Benchmark for alpha-Tl

### Transverse speed of sound
| source | value | notes |
|---|---|---|
| measured | 480 m/s, or 0.48 km/s | - |
| revPBE | 0.681 km/s | calculated |
| DFT-PBE | 0.694 km/s | calculated |
| vdW-DF-cx | 0.777 km/s | calculated |
| DFT (LDA) | 0.742 km/s | calculated |
| DFT-r2SCAN | 0.7 km/s | calculated |
| DFT-PBEsol | 0.73 km/s | calculated |
| MS2 | 0.75 km/s | calculated |
| optB86b-vdW | 0.784 km/s | calculated |
| AM05 | 0.768 km/s | calculated |
| RPBE | 0.709 km/s | calculated |
| BLYP | 0.586 km/s | calculated |
| rVV10 | 0.757 km/s | calculated |
| PET-OMat-S (machine-learned potential) | 0.481 km/s | calculated |
| rev-vdW-DF2 | 0.766 km/s | calculated |

### C44
| source | value | notes |
|---|---|---|
| measured | 7.27 GPa | alpha, hcp, single crystal, 295 K, adiabatic |
| measured | 7.2 GPa | hexagonal, single crystal, 298 K |
| DFT-HSE06 | 9.5 GPa | calculated |
| MS2 | 8.1 GPa | calculated |
| DFT-PBE | 8.03 GPa | calculated |
| DFT (LDA) | 9.3 GPa | calculated |
| DFT-PBEsol | 9.79 GPa | calculated |
| LAK | 5.5 GPa | calculated |
| rev-vdW-DF2 | 7.9 GPa | calculated |
| DFT-r2SCAN | 7.3 GPa | calculated |
| revPBE+D3(BJ) | 10.57 GPa | calculated |
| PBE+D3 | 9.1 GPa | calculated |
| r2SCAN+D3 | 8.3 GPa | calculated |
| revTPSS | 9.5 GPa | calculated |
| revPBE | 6.8 GPa | calculated |
| OFR2 | 7.9 GPa | calculated |

### Longitudinal speed of sound
| source | value | notes |
|---|---|---|
| measured | 1630 m/s, or 1.63 km/s | hcp |
| DFT (LDA) | 2.06 km/s | calculated |
| vdW-DF-cx | 1.97 km/s | calculated |
| vdW-DF2 | 1.64 km/s | calculated |
| AM05 | 1.9 km/s | calculated |
| PBE+D3 | 1.94 km/s | calculated |
| revTPSS | 2 km/s | calculated |
| DFT-PBEsol | 1.938 km/s | calculated |
| rev-vdW-DF2 | 1.89 km/s | calculated |
| optB86b-vdW | 1.93 km/s | calculated |
| DFT-PBE | 1.769 km/s | calculated |
| DFT-r2SCAN | 1.87 km/s | calculated |
| BEEF-vdW | 1.71 km/s | calculated |
| revPBE | 1.651 km/s | calculated |
| PET-OMat-S (machine-learned potential) | 1.707 km/s | calculated |

### C12
| source | value | notes |
|---|---|---|
| measured | 35.4 GPa | hexagonal, single crystal, 298 K, adiabatic |
| measured | 36.6 GPa | α-Tl, hcp |
| DFT-PBEsol | 34.07 GPa | calculated |
| BEEF-vdW | 20.6 GPa | calculated |
| DFT-r2SCAN | 30.2 GPa | calculated |
| rev-vdW-DF2 | 29.2 GPa | calculated |
| AM05 | 30.7 GPa | calculated |
| DFT (LDA) | 42 GPa | calculated |
| DFT-HSE06 | 27.3 GPa | calculated |
| vdW-DF-cx | 34.5 GPa | calculated |
| OFR2 | 33 GPa | calculated |
| DFT-PBE | 25.22 GPa | calculated |
| PET-MAD-S 1.6 (machine-learned potential) | 46.19 GPa | calculated |
| vdW-DF2 | 18.5 GPa | calculated |
| PBE+D3 | 30.2 GPa | calculated |
| SCAN | 31.6 GPa | calculated |

### Poisson's ratio
| source | value | notes |
|---|---|---|
| measured | 0.454 | hcp |
| measured | 0.45 | polycrystal, 295 K |
| measured | 0.46 | hcp |
| DFT-PBE | 0.409 | calculated |
| DFT-HSE06 | 0.378 | calculated |
| DFT-r2SCAN | 0.417 | calculated |
| optB86b-vdW | 0.401 | calculated |
| RPBE | 0.385 | calculated |
| vdW-DF-cx | 0.408 | calculated |
| vdW-DF2 | 0.405 | calculated |
| revPBE+D3 | 0.382 | calculated |
| DFT-PBEsol | 0.418 | calculated |
| DFT (LDA) | 0.425 | calculated |
| LAK | 0.388 | calculated |
| r2SCAN+D3 | 0.414 | calculated |
| HSEsol | 0.407 | calculated |
| SCAN | 0.428 | calculated |

### Debye temperature
| source | value | notes |
|---|---|---|
| measured | 78.5 K | low-temperature value |
| DFT-HSE06 | 92.3 K | calculated |
| r2SCAN+D3 | 79.4 K | calculated |
| optB86b-vdW | 83.4 K | calculated |
| PET-OMat-S (machine-learned potential) | 51.73 K | calculated |
| DFT-PBEsol | 80.6 K | calculated |
| DFT-PBE | 74.52 K | calculated |
| DFT (LDA) | 80.5 K | calculated |
| revTPSS | 88.7 K | calculated |
| BLYP | 57.5 K | calculated |
| revPBE+D3 | 90.7 K | calculated |
| rev-vdW-DF2 | 81.1 K | calculated |
| AM05 | 82.4 K | calculated |
| DFT-r2SCAN | 75.4 K | calculated |
| RPBE | 72.4 K | calculated |